Formula  Symmetry  System  Functional  Computed electronic band gap [eV]  experimental value
ordered Ge₀.₇₅Si₀.₂₅O₂  C2, #5  -  DFT (PBEsol)  3.78  -
strontium nitride chloride (Sr₂NCl)  R-3m, #166  -3% biaxial strain in the (0001) plane  HSE06@PBE  3.07  -
Cu₂NiCo  Pmm2, #25  +1% uniaxial strain along [100]  DFT (PBE)  0.00  -
Mo₂NbY  P2/m, #10  -  DFT (PBE)  0.00  -
TiHfY₂O₇  Cm, #8  -  rSCAN  4.71  -
SnSi₆C₃  Cm, #8  -  PW91  0.00  -
Cu₈Cs₃Se₆  C2/m, #12  -0.5% biaxial strain in the (001) plane  vdW-DF-cx  0.00  -
rhodplumsite (Pb₂Rh₃S₂)  -  +2% biaxial strain in the (0001) plane, other dimensions held  DFT (PBEsol)  0.00  -
germanium monosulfide (GeS)  -  sheet  HSE06@PBE  1.90  -
ZrSSe  P3m1, #156  on the lattice of SnSSe  rSCAN  0.86  unstrained ZrSSe (alloy, P-3m1): band gap 1.32 eV (optical absorption)
SnCO₄  P321, #150  -  DFT (PBEsol)  0.91  -
t-hafnium oxide  -  -  rVV10  4.54  HfO2 (amorphous): band gap 5.7 eV (electron energy loss spectroscopy)